r²SCAN run on ScMnB4 (space group Cmmm) finished: E_f = -0.71 eV per atom
r²SCAN run on LiAlSi2N4 (space group Pmn21) finished: E_f = -1.36 eV per atom
r²SCAN run on δ-MoN (space group P63mc), spin-unpolarized finished: E_f = -0.51 eV per atom [lab value: MoN (phase not stated): formation enthalpy -17 kcal/mol, or -0.369 eV/atom]
r²SCAN run on MoSb2O8 (space group P-1) finished: E_f = -1.61 eV per atom
r²SCAN run on LaB6 (space group Pm-3m) finished: E_f = -0.63 eV per atom [lab value: formation enthalpy -400.4 kJ/mol (298 K, solution calorimetry in Pt)]
r²SCAN run on β-CdUO4 finished: E_f = -2.66 eV per atom
r2SCAN+rVV10 run on CaYSbTe (space group P4/mmm) finished: E_f = -1.61 eV per atom
r²SCAN run on Ti2ReNi2Ga (space group Cmcm) finished: E_f = -0.35 eV per atom
HSE06+D3 run on CsSrSb (space group P4/nmm) finished: E_f = -0.93 eV per atom
r²SCAN run on ErCuOS (space group R-3m) finished: E_f = -2.30 eV per atom
HSE run on antifluorite Sr2Si finished: E_f = -0.39 eV per atom [lab value: Sr2Si (Pnma): formation enthalpy -119.1 kJ/mol (powder, 298 K, Knudsen effusion mass spectrometry and weight loss)]
r2SCAN+rVV10 run on CsAc3SbAsTe2 (space group P2/m) finished: E_f = -1.68 eV per atom
r2SCANh run on K16PdTi15S40 (space group P1) finished: E_f = -1.52 eV per atom
r²SCAN run on RuPt8 (space group P4/nmm) finished: E_f = 0.00 eV per atom
r²SCAN run on fluorite HfO2 finished: E_f = -3.72 eV per atom [lab value: HfO2 (P21/c): formation enthalpy -1117 kJ/mol, or -3.859 eV/atom (298 K)]
HSE run on Mg3ZnO4 (space group I4/mmm) finished: E_f = -2.46 eV per atom
r²SCAN run on ScFe4P2 (space group P42/mnm) finished: E_f = -0.61 eV per atom
r2SCAN+D4 run on GeSb8Te (space group Cm) finished: E_f = 0.01 eV per atom
r²SCAN run on TiMoSb (space group I4/mmm) finished: E_f = -0.36 eV per atom
r2SCAN+rVV10 run on CsPd6Ir3Te18 (space group P-31m) finished: E_f = -0.38 eV per atom
HSE run on Ag4SnGe3P4H12I12 (space group P1) finished: E_f = -0.26 eV per atom
r²SCAN run on Zr5Ti4N10 (space group P-1) finished: E_f = -1.83 eV per atom
r²SCAN run on Zn9S8 (space group Imm2) finished: E_f = -0.81 eV per atom
r²SCAN run on CaMgS2 (space group I41/amd) finished: E_f = -2.02 eV per atom
r²SCAN run on HgZn34PtTe36 (space group Pmm2) finished: E_f = -0.53 eV per atom
r²SCAN run on Al7CrO12 (space group R-3) finished: E_f = -3.19 eV per atom
r2SCAN+rVV10 run on Ag3TiTaS6 (space group P3) finished: E_f = -0.74 eV per atom
r2SCAN+rVV10 run on Na3Cu26 (space group Cmcm) finished: E_f = 0.03 eV per atom
HSE06+D3 run on Cs3Al2SbTe3 (space group C2) finished: E_f = -0.83 eV per atom
r2SCAN+rVV10 run on InAlS2 (space group I4/mcm) finished: E_f = -0.94 eV per atom
r2SCAN+rVV10 run on Sr2Ca3V3O13 (space group P1) finished: E_f = -3.08 eV per atom
r2SCAN+U run on Mg4NiO5 (space group Fdd2) finished: E_f = -2.62 eV per atom